Calculated properties

Formula; Space group; Case; Functional; Result; experiment
magnesite (magnesium carbonate); R-3c; -; r2SCAN+rVV10; magnetic moment 0.00 μB per atom; -
CrB2; P63/mmc; -; r2SCAN; volume 7.8 Å³ per atom; CrB2 (P6/mmm): volume 7.82 Å³/atom (diffraction)
Ir2GaLaBa3O12; R3m; (11-20) face; r2SCAN; ionization energy 5.27 eV; -
IrMgBiNaO6; R3; -; HSE06; "calculated least direct gap 1.39 eV; density 7.55 g/cm³"; -